PBEsol predicts that a sheet of W3TeSe5 (remark: doubtful) has an ionization potential (IP) of 4.9 eV. PBE+D3(BJ) predicts that an ultrathin sheet of Pt$_{4}$S$_{7}$Se (P3m1) (3 ML) (remark: doubtful) has an ionization potential (IP) of 5.5 eV. PBE gives the (100) surface of CsRbO2 (Imm2) (10.5 Å film) an ionization potential (IP) of 2.0 eV. PBEsol gives the (11-20) surface of AgBiAsI (R3m) (10.4 Å film) (remark: doubtful: the cells may differ in a second way, such as a distortion that only some of them made, so their differences needn't come from the stated change) an ionization potential (IP) of 5.2 eV. PBE gives CdMg$_{4}$S$_{5}$(11$\bar{2}$0) surface (R3m) (8.1 Å thin film) an ionization potential (IP) of 6.2 eV. LDA gives the (010) surface plane of strontianite (strontium carbonate) (10.3 Å thin film) an ionization potential (IP) of 6.3 eV. PBE gives an ultrathin sheet of alpha-tin selenide (1-layer) an ionization potential (IP) of 4.3 eV. As measured, SnSe (orthorhombic (GeS-type, Pnma)) has an ionisation energy of 4.92 eV ((100) face, XPS secondary cut-off). PBE0@PBE predicts that an ultrathin sheet of Ge$_{4}$S$_{3}$Te has an ionization potential (IP) of 5.1 eV. PBEsol predicts that the (11$\bar{2}$0) surface plane of geikielite (magnesium titanate) (R$\bar{3}$) (5.1 Å thin film) has an ionization potential (IP) of 6.8 eV. PBEsol gives AlAs$_{2}$Ga$_{2}$P(11$\bar{2}$0) surface (P3m1) (5.9 Å thin film) an ionization potential (IP) of 5.3 eV. PBE+D3(BJ) predicts that an ultrathin sheet of bulk Janus 3R-MoSSe (2 ML) (remark: doubtful) has an ionization potential (IP) of 4.5 eV. vdW-DF-C09 predicts that Cs$_{2}$FI(100) surface (P4/mbm) (4.4 Å thin film) has an ionization potential (IP) of 3.2 eV. HSE06 predicts that NbO$_{5}$V(010) surface (Cm) (3.7 Å thin film) has an ionization potential (IP) of 7.9 eV. vdW-DF-cx predicts that an ultrathin sheet of Ge$_{2}$SeTe (Pmc2$_{1}$) (2 ML) (remark: doubtful: the cells may differ in a second way, such as a distortion that only some of them made, so their differences needn't come from the stated change) has an ionization potential (IP) of 4.3 eV. PBE+D3 predicts that the (11-20) surface of Cd5SSe2Te2 (R3m) (8.9 Å film) has an ionization potential (IP) of 5.4 eV. PBE gives β-germanium nitride(0001) surface (P6$_{3}$/m) (6.2 Å thin film) an ionization potential (IP) of 6.2 eV. PBEsol+D3(BJ) gives a sheet of In3GaTeSe3 (Cm) (1 layer) (remark: doubtful) an ionization potential (IP) of 6.0 eV. r2SCAN gives AlAs$_{2}$Ga(100) surface (Pmn2$_{1}$) (6.0 Å thin film) an ionization potential (IP) of 5.5 eV. r²SCAN+rVV10 gives a sheet of PbSn2O3 (P21/m) (2 layers) an ionization potential (IP) of 4.7 eV. r²SCAN+D3(BJ) predicts that a sheet of Sn3S2Se4 (C2/m) (2 layers) has an ionization potential (IP) of 6.5 eV. r2SCAN gives Al$_{2}$As$_{3}$GaInSb(010) surface (Cm) (8.3 Å thin film) an ionization potential (IP) of 5.3 eV. LDA predicts that tin dioxide(0001) surface (P3$_{2}$21) (10.6 Å thin film) has an ionization potential (IP) of 7.8 eV. Measurements on SnO2 (rutile, P42/mnm) find an ionisation energy of 8.5 eV. PBE+D3(BJ) predicts that potassium tetrafluoroaluminate(100) surface (I$\bar{4}$m2) (18.3 Å thin film) has an ionization potential (IP) of 8.7 eV. PBE gives CIn$_{2}$S(11$\bar{2}$0) surface (R3m) (7.7 Å thin film) an ionization potential (IP) of 4.9 eV. PBEsol+D3(BJ) gives an ultrathin sheet of InSbTe$_{3}$ (R3m) (1-layer) (remark: doubtful) an ionization potential (IP) of 4.9 eV. r2SCAN predicts that a film with its surfaces parallel to the (110) planes of aluminum phosphide (~12 Å thick, outermost P replaced by N) has an ionization potential (IP) of 4.9 eV. PBE+D3(BJ) gives CdMgSSe(11$\bar{2}$0) surface (P3m1) (8.3 Å thin film) an ionization potential (IP) of 6.2 eV. r2SCAN gives the (100) surface of Al3PAs2 (I-4m2) (6.0 Å film) an ionization potential (IP) of 5.6 eV. HSEsol gives AlCu$_{2}$InO$_{4}$(10$\bar{1}$0) surface (P$\bar{3}$m1) (13.3 Å thin film) an ionization potential (IP) of 5.6 eV. LDA predicts that alpha-cesium chloride(110) surface (14.1 Å thin film) has an ionization potential (IP) of 5.7 eV. In experiments on CsCl (Pm-3m), the ionisation energy is 7.71 eV (photoelectric threshold). PBE predicts that the (110) surface of AlN (F-43m) (9.3 Å film) has an ionization potential (IP) of 5.7 eV. Measurements on AlN (P63mc) find an ionisation energy of 9.5 eV (air-exposed epitaxial film, unchanged after sputter and anneal, synchrotron ARUPS). PBE predicts that rock salt sodium iodide(110) surface (11.3 Å thin film) has an ionization potential (IP) of 5.6 eV. Measurements on NaI (Fm-3m) find an ionisation energy of 7.3 eV (photoemission threshold).